Computed values

HSE06 predicts that Au15AgSn4 in P4/mmm (on the lattice of Pd15AgSn4) has a density of states N(E) averaged over approximately EF ± 0.4 eV of 0.262 states/eV per atom.
mBEEF predicts that L12 FePt3 in Pm-3m (+1.6% uniaxial strain along [111]) (remark: not the ground state) has a magnetization M of 1.11 μ_B/atom. In the lab, unstrained Fe0.25Pt0.75 (alloy, Fm-3m) shows a saturation moment per atom of 0.94 μB (4.2 K, magnetization).
PBEsol gives ScSiGe in Cmcm a bulk modulus B of 91 GPa.
HSE06 gives HgTl2PbBr4 in C2/m (-1% biaxial strain in the (100) plane) a calculated Eg of 2.36 eV.